Calculated properties

Ag substituting for Hg (site 2 of 2) in CuHgSeBr in Pmma (1 in 8) was studied in DFT-r2SCAN, where its lattice constant a equals 10.52 Å, its lattice constant b equals 4.148 Å, its lattice constant c equals 9.594 Å, its mean distance from the doped site to its 2 nearest neighbours equals 2.525 Å and its change in volume per atom equals 0.038 %.
Ir substituting for Al in beta-Al2TiO5 in Cmcm (1 in 12) was studied in DFT-HSE06, where its lattice constant a equals 3.631 Å, its lattice constant b equals 9.363 Å, its lattice constant c equals 9.639 Å, its mean distance from the doped site to its 6 nearest neighbours equals 2.028 Å and its change in volume per atom equals 1.389 %.
A W dopant on a Cu site (W$_{Cu}$) in CuO in P4$_2$/mmc, no. 131 (1-in-16 replacement) was studied in DFT-r2SCAN, where its lattice constant a equals 2.906 Å, its lattice constant c equals 5.204 Å, its mean distance from the doped site to its 4 nearest neighbours equals 1.921 Å and its change in volume per atom equals 2.392 %.
Within DFT-r2SCAN, an Ag dopant on a Mg site (Ag$_{Mg}$) in wolframite-type MoMgO$_4$ (1-in-4 replacement) is found to have a lattice constant a of 4.737 Å, a lattice constant b of 5.785 Å, a lattice constant c of 4.918 Å, a mean distance from the doped site to its 6 nearest neighbours of 2.211 Å and a change in volume per atom of 3.419 %.
Ge substituting for Si in Cr5BSi3 in P63/mcm (1 in 12) was studied in DFT-PBEsol, where its lattice constant a equals 6.956 Å, its lattice constant c equals 4.649 Å, its mean distance from the doped site to its 13 nearest neighbours equals 2.605 Å and its change in volume per atom equals 0.671 %.
Al$_4$Pt$_3$Rh in R3, no. 146 was studied in DFT-r2SCAN, where its lattice constant a equals 6.869 Å and its lattice constant c equals 8.416 Å.
Within DFT-r2SCAN, a Sn dopant on a Co site (Sn$_{Co}$) in delafossite CoPtO$_2$ (1-in-7 replacement) is found to have a lattice constant a of 2.872 Å, a lattice constant c of 17.96 Å, a mean distance from the doped site to its 6 nearest neighbours of 2.036 Å and a change in volume per atom of 4.571 %.
An Au dopant on an Ir site (Au$_{Ir}$) in InIr$_2$Sc in P4/mmm, no. 123 (1-in-16 replacement) was studied in DFT-r2SCAN, where its lattice constant a equals 4.320 Å, its lattice constant c equals 3.572 Å, its mean distance from the doped site to its 12 nearest neighbours equals 2.919 Å and its change in volume per atom equals 0.973 %.
Within DFT-HSE06, GaZnAsS in R3m, no. 160 is found to have a lattice constant a of 3.941 Å, a lattice constant c of 19.25 Å, a density of 4.658 g/cm³, a mean distance to the nearest neighbour of 2.383 Å and a shortest distance between two atoms of 2.350 Å.
CrCsSe$_2$ in R$\bar{3}$m, no. 166 was studied in DFT-r2SCAN, where its lattice constant a equals 3.896 Å and its lattice constant c equals 24.13 Å.
Within DFT-r2SCAN, TiLiSi$_2$O$_6$ in C2/c, no. 15 is found to have a lattice constant a of 9.817 Å, a lattice constant b of 8.608 Å, a lattice constant c of 5.272 Å, a density of 3.272 g/cm³, a mean distance to the nearest neighbour of 1.694 Å and a β of the conventional cell of 109.5 °.
InZn$_2$Y$_2$ in P4/mbm, no. 127 was studied in DFT-r2SCAN, where its lattice constant a equals 7.205 Å and its lattice constant c equals 4.368 Å.
Within DFT-r2SCAN, Ta$_3$Ge$_2$ in P4/mbm, no. 127 is found to have a lattice constant a of 6.821 Å, a lattice constant c of 3.540 Å, a density of 13.87 g/cm³, a mean distance to the nearest neighbour of 2.615 Å and a shortest distance between two atoms of 2.593 Å.
Within DFT-PBEsol, Rb2I2Cl11F in Cm (far pair) is found to have a lattice constant a of 25.86 Å, a lattice constant b of 7.621 Å, a lattice constant c of 13.66 Å and a shortest distance between the two F atoms of 6.295 Å.
Within DFT-r2SCAN, HgZn3S4 in R3m is found to have a lattice constant a of 3.882 Å and a lattice constant c of 77.34 Å.
Within DFT-r2SCAN, B substituting for Si (site 1 of 4) in WMoSi4C6 in P3m1 (1 in 16) is found to have a lattice constant a of 3.085 Å, a lattice constant c of 16.08 Å, a mean distance from the doped site to its 4 nearest neighbours of 1.758 Å and a change in volume per atom of -1.256 %.
Within DFT-PBEsol, Ag$_2$W$_3$ in C2/m, no. 12 is found to have a lattice constant a of 13.76 Å, a lattice constant b of 4.370 Å, a lattice constant c of 2.647 Å, a density of 16.06 g/cm³, a mean distance to the nearest neighbour of 2.647 Å and a β of the conventional cell of 94.32 °.
Nb$_5$Te$_4$ in I4/m, no. 87 was studied in DFT-r2SCAN, where its lattice constant a equals 10.38 Å, its lattice constant c equals 3.712 Å, its density equals 8.103 g/cm³, its mean distance to the nearest neighbour equals 2.810 Å and its shortest distance between two atoms equals 2.793 Å. Measurements on it find a = 10.231, c = 3.719 Å (diffraction).
Al$_2$CuRh in Cmme, no. 67 was studied in DFT-r2SCAN, where its lattice constant a equals 5.075 Å, its lattice constant b equals 8.073 Å, its lattice constant c equals 5.144 Å, its density equals 6.947 g/cm³, its mean distance to the nearest neighbour equals 2.543 Å and its mean distance from Rh to its 14 nearest neighbours equals 2.752 Å.
LaNi2Ga in P63/mmc was studied in DFT-r2SCAN, where its lattice constant a equals 4.179 Å, its lattice constant c equals 9.646 Å, its density equals 7.421 g/cm³, its mean distance to the nearest neighbour equals 2.539 Å and its shortest distance between two atoms equals 2.446 Å.
Sn$_4$TaS$_6$Se$_4$ in P3m1, no. 156 was studied in r2SCAN+D3(BJ), where its lattice constant a equals 3.664 Å and its lattice constant c equals 30.32 Å.
Sn$_4$Pd$_2$Ir in R$\bar{3}$m, no. 166 was studied in DFT-r2SCAN, where its lattice constant a equals 4.211 Å, its lattice constant c equals 28.67 Å, its density equals 9.953 g/cm³, its mean distance to the nearest neighbour equals 2.688 Å and its shortest distance between two atoms equals 2.664 Å.
Within DFT-r2SCAN, MnNa$_2$SiSe$_4$ in P$\bar{4}$, no. 81 is found to have a lattice constant a of 6.686 Å and a lattice constant c of 9.479 Å.
Ga$_2$ZnPdSr in I$\bar{4}$m2, no. 119 was studied in DFT-r2SCAN, where its lattice constant a equals 4.428 Å and its lattice constant c equals 10.30 Å.